Simulation summary

chromium difluoride (CrF$_{2}$) [P2$_{1}$/c] | r2SCANh | volume: 13.0 Å³ per atom [experiment: volume = 12.96 Å³/atom (diffraction)]
La$_{5}$Si$_{3}$ [I4/mcm] | RPBE | volume: 28.8 Å³ per atom [experiment: volume = 28.05 Å³/atom (diffraction)]